First-principles data

| Compound | Symmetry | System | Theory | Mean atomic volume [Å³ per atom] | expt. |
|---|---|---|---|---|---|
| GaP | No. 187 | - | GFN1-xTB (tight binding) | 19.5 | GaP (F-43m): volume = 20.24 Å³/atom (diffraction) |
| Pd2GeSi | No. 26 | - | GGA-PBEsol | 15.2 | - |
| Ge2Ni2O5 | No. 164 | - | rev-vdW-DF2 | 12.0 | - |
| CuPt-ordered GaAlAs2 | R3m | -1.5% uniaxial strain along [0001] | MACE-MPA-0 (machine-learned potential) | 23.3 | - |
| Ta2WMo2 | Fmmm | +0.8% uniaxial strain along [001] | GGA-PBEsol | 16.3 | - |
| In2GaP2As | No. 156 | - | GGA-PBEsol | 24.5 | - |
| Ga2AlAs2Sb | Imm2 | - | PET-MAD-S 1.6 (machine-learned potential) | 24.9 | - |
| MoW2Se9 | Cmmm | - | PET-OMAD-S (machine-learned potential) | 31.4 | - |